Computed values

Hf₂C [No. 136]
functional: PBE
V/N: 16.4 Å3/atom

ordered Al₀.₅Ga₀.₅As [No. 156], 1:1 superlattice
functional: HSE06@PBE
theoretical electronic band gap: 1.47 eV

NbSe₂, nanosheet, 2L, θ = 180°, Se-over-hollow registry
functional: rev-vdW-DF2
electronic DOS in a window of about ±0.2 eV centered on the Fermi energy: 0.907 states/eV per atom
interlayer binding energy of the bilayer: 0.416 J/m2

BiSbSe₂Te, nanosheet, two monolayers stacked with a 180° twist, selenium above selenium
functional: LDA
theoretical E_g (direct): 0.894 eV

WMoP2Sb2 [Cm]
functional: rSCAN
V/N: 18.1 Å3/atom

CaCl₂, nanosheet, untwisted bilayer, Cl over a subsurface Cl site of the other layer
functional: PBE+D3(BJ)
CBM depth below vacuum: 2.54 eV

Sn2S2TeSe [P3m1], 1 + 1 superlattice
functional: r2SCAN+D3(BJ)
remark: doubtful: it includes the strain energy of another functional's geometry
heat of formation: -0.37 eV/atom

ordered ReS₀.₅Se₀.₅Te [No. 156]
functional: rev-vdW-DF2
electronic DOS in a window of about ±0.4 eV centered on the Fermi energy: 0.756 states/eV per atom

Al₂ScLaO₆ [No. 123], 1:1 superlattice
functional: TPSS
conduction-band effective mass: 0.73 m_e

Ag₂O [No. 225]
functional: PBE+D3
heat of formation: 0.17 eV/atom
lab value: Ag2O (Pn-3m): formation enthalpy = -30.56 kJ/mol, or -0.1056 eV/atom (298 K)

Ta₂AgLiO₆ [No. 155], 1:1 superlattice
functional: PBE
conduction-band effective mass: 0.63 m_e

Ta2MoWCN [P2/m], 2 + 2 superlattice
functional: SCAN
remark: doubtful: it includes the strain energy of another functional's geometry
heat of formation: -0.41 eV/atom

Pt2Ni2GeSi3 [Pm]
functional: PBEsol
electronic DOS in a window of about ±0.4 eV centered on the Fermi energy: 0.264 states/eV per atom

AlIn₂As₂Sb [No. 156]
functional: PBEsol
V/N: 28.5 Å3/atom

Bi₂Se₂Te, nanosheet, 2L, parallel, top-layer Se over bottom-layer Te
functional: PBE+D3(BJ)
CBM depth below vacuum: 4.78 eV

ordered AgAl₀.₅In₀.₅Te₂ [No. 17], 2:2 superlattice
functional: r2SCAN
hole conductivity effective mass (directional harmonic mean): 0.239 m_e

CoI2, sheet, two layers, parallel, I over a deeper I
functional: HSE06
theoretical electronic band gap: 0.00 eV

CuAu-ordered GaP₀.₅As₀.₅
functional: HSE06@PBE
theoretical electronic band gap: 1.85 eV
lab value: GaP0.5As0.5 (alloy, F-43m): band gap = 2.0 eV (300 K)

W₂VNbGe₄Si₄ [No. 47], 1:1 superlattice
functional: SCAN
remark: doubtful: it includes the strain energy of another functional's geometry
heat of formation: -0.19 eV/atom

TiPbO₃ [No. 38]
functional: PET-OMat-S (machine-learned potential)
V/N: 13.0 Å3/atom
lab value: TiPbO3 (P4mm): volume = 12.63 Å³/atom (diffraction)

Cd₂AsI, nanosheet, bilayer, 0° twist, I at the hollow site
functional: PBE+D3(BJ)
remark: doubtful
CBM depth below vacuum: 4.11 eV

Sn₂CoCuMn₂ [No. 187]
functional: PBEsol
net magnetic moment μ: 1.17 μB per atom

ordered ZnS₀.₅Te₀.₂₅Se₀.₂₅ [No. 121]
functional: PBE
conduction-band effective mass: 0.12 m_e

anti-Ruddlesden–Popper Ca₄As₂O [No. 139]
functional: revPBE
conduction-band effective mass: 0.27 m_e